DFT results

1. CrRuFeGa (F-43m): LAK heat of formation 0.1 eV/atom
2. Ca₃Ti₂O₇ (Cmc2₁), external pressure of 20 GPa: HSE calculated E_g 4.2 eV [expt.: Ca3Ti2O7 (Cmc21) at ambient pressure: band gap 3.94 eV (single crystal, 300 K, optical absorption)]
3. ZrSn₂PtS₈ (P3m1), +3% uniaxial deformation along [11̄00], cell otherwise fixed: r2SCAN+rVV10 (remark: doubtful) conduction-band effective mass 0.64 mₑ
4. Pb3Sn2HgS6 (C2/m): GGA-PBEsol density 7.152 g/cc, average nearest-neighbor distance 2.768 Å, lattice constant a 17.71 Å, b-axis lattice constant 4.128 Å, unit cell dimension c 8.230 Å, conventional unit-cell parameter β 104.8 °
5. C₇H₅Br₂NO₂ (P1̄), -1% uniaxial deformation along [001]: optB88-vdW (remark: doubtful) conduction-band effective mass 6.15 mₑ
6. Pb3Si13 (R3m): r²SCAN density of states within about 0.4 eV of the Fermi energy 0.127 states/eV per atom
7. NbNi (P4/mmm), in the unit cell of NbPd: AM05 net magnetic moment μ 0.0 Bohr magnetons per atom
8. LaScAl₂O₆ (R32): GGA-PBEsol hole effective mass (harmonic mean over directions) 0.994 mₑ
9. Cu₃SbS₄ (P4̄3m), -1% biaxial strain parallel to (110): r²SCAN (remark: doubtful: the cells may differ in a second way, such as a distortion that only some of them made, so their differences needn't come from the stated change) smallest first-neighbour distance of sulfur 2.386 Å
10. CuAl2O4 (Fd-3m), at 6 GPa: GGA-PBEsol calculated E_g 0.0 eV
11. Ti₆NiAl (Pm3̄): r2SCAN+rVV10 volume per atom 16 Å³/atom
12. FePt4PdSb (P4/mmm): GGA-PBEsol net magnetic moment μ 0.0 Bohr magnetons per atom
13. In4Ga2AlP7 (R3m), +0.5% uniaxial strain along [1-100]: HSE calculated E_g 1.6 eV
14. Hf₂Ir₂Co₂InSn (P4̄m2), in the unit cell of Hf₂Ir₂Co₂ZnIn: WC net magnetic moment μ 0.4 Bohr magnetons per atom
15. C₅H₈NO₃PS (P2₁/c): rVV10 heat of formation -0.6 eV/atom
16. AuCuBr₆ (R3̄), -1% biaxial strain parallel to (0001): PBEsol+DMFT max. long-lived d moment (PM state) 0.000 Bohr magnetons, largest instantaneous d-electron local moment 0.238 Bohr magnetons
17. C₈H₆Cl₂N₂ (Pca2₁): HSE06+D3 calculated E_g 4.2 eV [expt.: optical gap 3.8 eV (single crystal, along b, 294 K, polarized transmittance)]
18. Sc₃VRu₄ (R3̄m), +1.5% biaxial strain parallel to (0001): GGA-PBEsol density of states within about 0.2 eV of the Fermi energy 0.584 states/eV per atom, E(ε) − E(0) 5.457 meV per atom, direction-averaged in-plane stress σ_ip (positive for tension) 3.942 GPa
19. Ag₈In₂SnPbSb₄ (Cmmm): AM05 (remark: doubtful: it includes the strain energy of another functional's geometry) heat of formation 0.1 eV/atom
20. NaBaHgBi (F4̄3m), +0.5% biaxial strain parallel to (111): HSE volume per atom 34 Å³/atom
21. Sc2O3 (P-3m1): GGA-PBEsol volume per atom 11 Å³/atom [expt.: Sc2O3 (Ia-3): volume 11.80 Å³/atom (diffraction)]
22. Sn₈GePb₇ (P4̄), external pressure of 0.5 GPa: GGA-PBEsol calculated E_g 0.0 eV
23. GdOCl (P4/nmm), +3% uniaxial strain along [001], other dimensions held: GAM largest on-site spin moment 6.739 Bohr magnetons, E(ε) − E(0) 1.518 meV per atom, σ_uniaxial (tensile > 0) 1.318 GPa
24. Cd₂TaN₃ (C2/m): SevenNet-0 (machine-learned potential) (remark: without LO-TO splitting) highest phonon wavenumber at q = 0 (without LO–TO splitting) 574 cm-1
25. CoGe₂ (P4₂/mnm): r2SCAN+SOC density of states within about 0.2 eV of the Fermi energy 0.440 states/eV per atom
26. 1T-TiTe₂ (P3̄m1), -1% uniaxial deformation along [112̄0]: r2SCAN+D3(BJ) ⟨ε_⊥⟩ 0.269 %
27. C₁₀H₄Br₄N₂ (Cc): LDA conduction-band effective mass 3.40 mₑ
28. η-AuSn₄ (Ccce), [001], [100] shear strain component = +1.8%: revTPSS density of states within about 0.2 eV of the Fermi energy 0.447 states/eV per atom
29. NaAgZnSnS₄ (I4̄), +3% biaxial strain parallel to (100): rSCAN calculated lowest direct band-gap energy E_dir 1.280 eV
30. Zr2HgAl (Amm2): PET-OMat-S (machine-learned potential) heat of formation -0.3 eV/atom
31. MoPtSe3Te (Cm): HSE06+D3(BJ) density of states within about 0.2 eV of the Fermi energy 0.401 states/eV per atom
32. HfScIr2 (P42/mmc): GGA-PBEsol density of states within about 0.4 eV of the Fermi energy 0.692 states/eV per atom, maximum zone-centre vibrational frequency of the computational cell 294.6 cm-1, energy relative to the Fm3̄m ordering 6.095 meV per atom